DFT results

r2SCAN+U gives CrInO3 (R-3) a μ_Cr of 2.47 μ_B. Experiment gives CrInO3 (Pnma) an ordered moment of 2.5 μB (for Cr, at 1.5 K, by neutron diffraction, on a polycrystal). HSE06 predicts that spinel magnesium cobaltite has a calculated Eg of 4.15 eV. r2SCAN+U gives MnAgO3 (Cmmm) a NN Mn–O separation of 1.90 Å and a NN Ag–O separation of 2.04 Å. r2SCAN+rVV10 predicts that MgGe3Br8 (R-3m) has a hole effective mass in the ab plane of 1.8 m_e and a hole effective mass along [001] of 2.6 m_e.